Simulation summary

DFT-r2SCAN gives the (110) surface of EuO (space group Fm-3m) (8.8 Å film) a total magnetic moment per atom of 3.50 μB/atom.

DFT-PBEsol predicts that the (110) surface plane of tetragonal NbTiHfN₃ (space group #107) (4.4 Å thick film) has a DOS within ~0.2 eV of E_F of 0.506 states/eV per atom.

MACE-MPA-0 (machine-learned potential) gives cubic Ba₂NaO₆Cl (space group #225) a highest Gamma-point phonon wavenumber of the calculated cell of 527.7 cm^-1.

DFT-PBE gives the (110) surface plane of cubic InP (space group #216) (8.4 Å thick film) a mean nearest-neighbour (NN) spacing of 2.550 Å, a film thickness t from the outermost nuclear positions of 6.801 Å and a shortest interatomic distance of 2.540 Å.

DFT-PBE predicts that the (100) surface plane of orthorhombic FeNi₃ (space group #59) (8.1 Å thick film) has a specific surface energy of 2.00 J/m^2.

DFT-PBEsol predicts that the (100) surface of Mn2RuGe (space group Ama2) (6.1 Å film) has a specific surface energy of 2.32 J/m^2.

DFT-r2SCAN predicts that monoclinic ZrO₂ (remark: doubtful: it includes the strain energy of another functional's geometry) has an E_f of -3.80 eV atom⁻¹. In the lab, ZrO2 (P21/c) shows a formation enthalpy of -1100.6 kJ/mol (baddeleyite).

DFT-PBE gives a neutral native silicon interstitial in cubic Ni₂Si (space group #225) (24 atoms/cell) a DOS within ~0.4 eV of E_F of 0.600 states/eV per atom.

DFT-PBE gives the (101) surface plane of tetragonal Bi₂O₂Se (space group #139) (3.7 Å thick film) a theoretical direct gap E_g,dir of 1.923 eV.

rev-vdW-DF2 gives a neutral tellurium vacancy (next to 3 Sc) in trigonal Sc₂Ge₂Te₅ (space group #164) (36 atoms/cell) (remark: doubtful: the moment doesn't fit the electron count, so bands are partly filled on this k-mesh) a cell spin magnetic moment of 1.317 Bohr magnetons and a maximum atom-resolved spin moment of 0.183 Bohr magnetons.

rVV10 gives an isolated sheet of trigonal H₂P₂ZrO₆ (space group #164) (2-layer stack) an electron affinity of 2.33 eV.

HSE06@PBE predicts that the (010) surface plane of monoclinic ordered AlAs₀.₇₅Sb₀.₂₅ (space group #8) (10.3 Å thick film) has an electron affinity of 4.21 eV.

DFT-r2SCAN gives the (100) surface plane of umangite (Cu₃Se₂) (9.6 Å thick film) a theoretical bandgap of 0.00 eV.

optB86b-vdW gives Ge substituting for Al (site 1 of 3) in InAl3N4 (space group P3m1) (1 in 12) a theoretical widest DOS gap near the Fermi level E_F of 1.152 eV and a theoretical highest occupied to lowest unoccupied eigenvalue gap of 0.000 eV.

LDA (VWN) gives the (111) surface plane of cubic NiSi₂ (space group #225) (12.4 Å thick film) a theoretical bandgap of 0.00 eV.

HSE06@PBE gives the (010) surface of AlH3 (space group Pnnm) (11.1 Å film) a theoretical direct gap E_g,dir of 4.009 eV. Experimentally, bulk AlH3 (R-3c) has an optical gap of 3.72 eV (powder, UV-vis diffuse reflectance absorption edge).

DFT-r2SCAN gives hexagonal GaZnAu (space group #189) (remark: doubtful) a DOS within ~0.2 eV of E_F of 0.261 states/eV per atom.

DFT-PBEsol predicts that Pt2GeSi (space group P21/m) has an a of 5.650 Å, a b lattice parameter of 3.647 Å, a c lattice constant of 6.016 Å, a density ρ of 13.15 g/cm³, a mean nearest-neighbour (NN) spacing of 2.438 Å and a conventional unit-cell parameter β of 90.35 degrees.

DFT-r2SCAN predicts that a neutral germanium vacancy (site 2 of 7) in trigonal SnGe₇Si₄ (space group #156) (36-atom simulation cell, with respect to the elemental phases) (remark: doubtful: it includes the strain energy of another functional's geometry) has an E_form of 1.03 eV.

optB88-vdW gives a sheet of WMoS4 (space group Pm) (3 layers) (remark: doubtful) an IP of 5.56 eV.

PBE+D3(BJ) gives an isolated sheet of β-HfNI (2-layer stack) a mean nearest-neighbour (NN) spacing of 2.443 Å, a distance between the outermost atomic planes of 17.34 Å and an avg. interlayer spacing of 10.41 Å.

DFT-PBEsol gives the (010) surface plane of orthorhombic Mo₂Ta₃ (space group #69) (4.6 Å thick film) a DOS within ~0.2 eV of E_F of 1.318 states/eV per atom.

DFT (LDA) gives monoclinic ordered TiW₀.₅Mo₀.₅Se₂Te₁.₅S₀.₅ (space group #6) (remark: doubtful: it includes the strain energy of another functional's geometry) an E_mix (ref. W₃MoSe₄Te₃S and Ti₃MoSe₄Te₃S, both Pm) of 25.20 meV per atom.

DFT-PBE predicts that a neutral Te-on-S antisite in WHfS2Te2 (space group P-6m2) (24-atom cell) has a DOS within ~0.4 eV of E_F of 0.427 states/eV per atom.